{"formula": "tetragonal ordered BeS0.5Se0.5", "sg": "No. 122", "case": "-1% biaxial strain in the (100) plane", "xc": "DFT-PBEsol", "remark": "doubtful", "effective mass of electrons [m_0]": 0.35}
{"formula": "orthorhombic Ta2MoO8", "sg": "No. 35", "case": "+2.4% biaxial strain in the (100) plane", "xc": "DFT-r2SCAN", "unit cell dimension a [Å]": 3.740, "b-axis lattice constant [Å]": 21.14, "c lattice constant [Å]": 3.989, "volumetric mass density [g/cm3]": 6.168, "mean nearest-neighbour (NN) spacing [Å]": 1.865, "shortest center-to-vertex distance in the O coordination polyhedron [Å]": 1.711}
{"formula": "monoclinic In8AlGaP6Sb4", "sg": "No. 5", "xc": "DFT-HSE06", "calculated minimum direct energy gap [eV]": 0.565}
{"formula": "hexagonal UGa2", "sg": "No. 191", "xc": "DFT-r2SCAN", "remark": "doubtful: the cell's symmetry or starting geometry may have kept it from a lower structure", "E_form [eV per atom]": -0.29, "measured": "formation enthalpy = -121.2 kJ/mol (298.15 K, liquid gallium solution calorimetry)"}